compound, space group, system, method, remark, calculated band gap [eV], measured
InGaAlSb3, Cm, -, MS-PBEl, -, 0.46, -
Ba2HfOS3, Immm, -0.5% biaxial strain in the (001) plane, hybrid DFT (HSE06), -, 2.59, -
CdRbCl₂Br, P4/mmm, -, r²SCAN0, -, 3.85, -
GaPd₅Zr, P4/mmm, +2% uniaxial strain along [001], HISS, -, 0.00, -
AlSnMg₆, P4/mmm, -, OFR2, -, 0.00, -
Pt₃Sn₂S₅Se₅, P3m1, at 4 GPa, r²SCAN+D3(BJ), doubtful: the gap is so narrow that the bands may be crossed or inverted, 0.02, -
zinc antimonate (ZnSb₂O₆), C2/m, -, DFT-LDA, -, 0.81, "ZnSb2O6 (P42/mnm): band gap = 3.31 eV (single crystal, 295 K, UV-vis absorption edge)"
Al₂HgCu₂S₅, P1, Cm order with 37% unlike pairs, revPBE0, doubtful, 1.12, -